vdW-DF-C09 predicts that Rb₃NbO₄ (I4̄2m, #121) (+3% biaxial strain in the (100) plane) has a volume of 24 Å³/atom.
PET-OMat-S (machine-learned potential) predicts that V₂MoSn (Ama2, #40) (+0.75% biaxial strain in the (010) plane) has a volume of 16 Å³/atom.
PET-OMat-S (machine-learned potential) predicts that Pb5S2Se2Te (R3m) has a volume of 30 Å³/atom.
DFT-LDA gives wurtzite LiBr (P6₃mc, #186) a volume of 23 Å³/atom. In experiments on LiBr (Fm-3m), the volume is 20.81 Å³/atom (diffraction).